Q: What does r2SCAN with independent particles and HSE06's gap give for BIBO (BiB3O6) (single point on the r2SCAN geometry)?
A: The electronic permittivity is 3.25.
In the lab, it shows an electronic permittivity of 3.3 (monoclinic, single crystal, along c, 300 K, polarized IR reflectivity).

Task: estimate the r2SCANh result for ZrSiO4 (I41/amd).
Answer: electronic permittivity 3.71
Measurements on it find an electronic permittivity of 3.84 (zircon, at optical frequencies, approximate).

Q: What does r2SCAN meta-GGA give for zinc-blende GaP (F-43m)?
A: The electronic permittivity is 9.19.
Experimentally, GaP (F-43m) has an electronic permittivity of 9.11 (cubic).

Task: estimate the B3LYP result for cubic BaF2.
Answer: electronic permittivity 2.17
When it is measured, the electronic permittivity is 2.16.

Task: estimate the HSE06+D3 result for ferroelectric LiNbO3 (R3c, No. 161).
Answer: electronic permittivity 4.60
Measurements on it find an electronic permittivity of 4.5 (single crystal, at 1060 nm, square of refractive index at 1.06 um).

Q: What does HSE06+D3 give for zinc-blende InP (F-43m)?
A: The electronic permittivity is 8.87.
Measurements on it find an electronic permittivity of 9.6 (cubic).

Q: What does r2SCAN with independent particles and HSE06's gap give for cubic CdF2 (single point on the r2SCAN geometry)?
A: The electronic permittivity is 2.52.
In the lab, CdF2 (Fm-3m) shows an electronic permittivity of 2.4.

Task: estimate the HSE06 hybrid DFT result for zinc-blende BP (F-43m).
Answer: electronic permittivity 8.35
Experiment gives BP (F-43m) an electronic permittivity of 7.8 (300 K).

Q: What does r2SCAN meta-GGA give for olivine-type BeAl2O4?
A: The electronic permittivity is 2.99.

Task: estimate the PBE+U result for β-K2CrO4.
Answer: electronic permittivity 2.69

Q: What does r2SCAN meta-GGA give for chalcopyrite CdSiAs2 (I-42d, No. 122)?
A: The electronic permittivity is 11.4.
As measured, it has an electronic permittivity of 11.6 (in the basal plane).

Task: estimate the B3LYP result for 2H-SnS2 (P-3m1) (remark: it relaxed far from the starting structure).
Answer: electronic permittivity 4.20
Experimentally, it has an electronic permittivity of 5.7 (along c, infrared reflectivity).

Q: What does PBEsol+U give for BiMnO3 (C2/c) (on the r2SCAN+U structure) (remark: on the structure from r²SCAN+U)?
A: The electronic permittivity is 11.4.

Task: estimate the HSE06 hybrid DFT result for NaBa4Sb3O12 (Im-3m, No. 229).
Answer: electronic permittivity 3.79

Q: What does HSE06 hybrid DFT give for cubic perovskite LiBaF3 (single point on the r2SCAN geometry) (remark: on the structure from r²SCAN)?
A: The electronic permittivity is 2.44.

Task: estimate the r2SCAN meta-GGA result for Ca4PrO(BO3)3 (Cm, No. 8).
Answer: electronic permittivity 3.05

Task: estimate the DFT (PBE) result for rhombohedral B4C (R-3m).
Answer: electronic permittivity 8.27

Task: estimate the HSE06 hybrid DFT result for natisite-type Li2TiGeO5 (single point on the r2SCAN geometry) (remark: on the structure from r²SCAN).
Answer: electronic permittivity 3.31

Task: estimate the r2SCAN+rVV10 with independent particles and r2SCAN+rVV10's gap result for zinc-blende GaSb (F-43m) (on the r2SCAN+rVV10 structure).
Answer: electronic permittivity 15.4
In experiments on it, the electronic permittivity is 14.44.

Task: estimate the r2SCAN meta-GGA result for K2Mo2O7 (P-1, No. 2).
Answer: electronic permittivity 3.14

Task: estimate the DFT (PBEsol) result for PrAlO3 (R-3c).
Answer: electronic permittivity 4.68

Task: estimate the DFT (PBE) result for MgO.
Answer: electronic permittivity 3.24
When it is measured, the electronic permittivity is 3.01 (295 K, from oscillator fit to reflectance, infrared reflectance).

Q: What does DFT-LDA give for rock-salt BaS (Fm-3m, No. 225)?
A: The electronic permittivity is 5.13.
Experiment gives BaS (Fm-3m) an electronic permittivity of 4.64 (rock-salt).

Task: estimate the HSEsol result for Y3Ga5O12 (Ia-3d).
Answer: electronic permittivity 3.68
Measurements on it find an electronic permittivity of 3.72 (garnet).